At the SevenNet-0 (machine-learned potential) level, Zn₄InAlO₇ (space group P6₃/mmc, hexagonal) shows a volume per atom of 12 Å³ per atom.
At the SevenNet-0 (machine-learned potential) level, KAuSeO6 (space group P312) (at 4 GPa) shows a volume per atom of 15 Å³ per atom.
According to PET-OMAD-S (machine-learned potential), In3NPAs (space group P3m1) (+3% biaxial strain in the (0001) plane) has a volume per atom of 24 Å³ per atom.
At the SCAN level, In2AsSb (space group P-4m2) shows a volume per atom of 31 Å³ per atom.
According to PBEsol+U, Au₂TiMoO₆ (space group P4/mmm, tetragonal) has a volume per atom of 12 Å³ per atom.
At the PET-MAD-S 1.6 (machine-learned potential) level, ZrTaNb₂N₄ (space group P3m1, trigonal) shows a volume per atom of 11 Å³ per atom.
According to PBEsol+D3(BJ), ordered Na₀.₅Li₀.₅S (space group P6̄m2, hexagonal) has a volume per atom of 18 Å³ per atom.
At the PET-MAD-S 1.6 (machine-learned potential) level, ordered Hf₀.₅Zr₀.₅Si₀.₇₅Ge₀.₂₅ (space group Pm, monoclinic) (under biaxial strain of -2.4% in the (001) plane) shows a volume per atom of 17 Å³ per atom.
According to PET-OMat-S (machine-learned potential), Ti₃TaNb₄Ru₈ (space group P4mm, tetragonal) (under biaxial strain of -0.5% in the (100) plane) has a volume per atom of 15 Å³ per atom.
According to DFT (PBEsol), Ga₄N₃P (space group P3m1, trigonal) has a volume per atom of 13 Å³ per atom.
At the PET-MAD-S 1.6+D3(BJ) (machine-learned potential) level, ordered AgInSe₀.₅Te₁.₅ (space group C2, monoclinic) (under biaxial strain of -1.2% in the (001) plane) shows a volume per atom of 32 Å³ per atom.
According to WC, ordered In₀.₂₅Al₀.₇₅ (space group Cmmm, orthorhombic) has a volume per atom of 19 Å³ per atom.
Experiment gives TiO2 (P42/mnm) a volume of 10.39 Å³/atom (diffraction). According to RPBE, TiO2 (space group P3221) has a volume per atom of 21 Å³ per atom.
At the PET-OMat-S (machine-learned potential) level, PbSnSe2 (space group R-3m) (+1.2% uniaxial strain along [11-20]) shows a volume per atom of 29 Å³ per atom.
At the rev-vdW-DF2 level, ordered In₀.₂₅Al₀.₇₅As (space group P2/m, monoclinic) (P = 5 GPa) shows a volume per atom of 19 Å³ per atom.
According to PBE+U, Li₄VO₄F (space group Cc, monoclinic) has a volume per atom of 12 Å³ per atom.